Computed values

With GGA-PBE, we obtain for Zr3Al (space group Pm-3m) a density of 5.938 g/cm³, a mean distance to the nearest neighbour of 3.098 Å, a lattice constant a of 4.381 Å and a mean distance from the Zr site to its 12 nearest neighbours of 3.098 Å. In experiments on it, the density is 5.971 g/cm³ (X-ray density) and a = 4.372 Å (Cu3Au type). With GW (G₀W₀@PBE), we obtain for hexagonal GaS (-0.75% biaxial strain parallel to (0001)) a theoretical band gap of 2.40 eV. In experiments on unstrained GaS (P63/mmc), the band gap is 2.5 eV. Calculations on tetragonal Au₂LaSi₂ (space group No. 139) with GGA-PBE yield a volume of 19.8 Å³ per atom. Experimentally, it has a volume of 19.15 Å³/atom (diffraction). Calculations on tetragonal ordered Ni₃Ge₀.₅Si₀.₅ (space group No. 123) (biaxially strained by +2% in the (001) plane, cell otherwise fixed) with LDA (remark: doubtful: the average over energy may be far from the value at the Fermi level itself, and can even change the other way) yield a density of states within about 0.2 eV of the Fermi level of 0.482 states/eV per atom.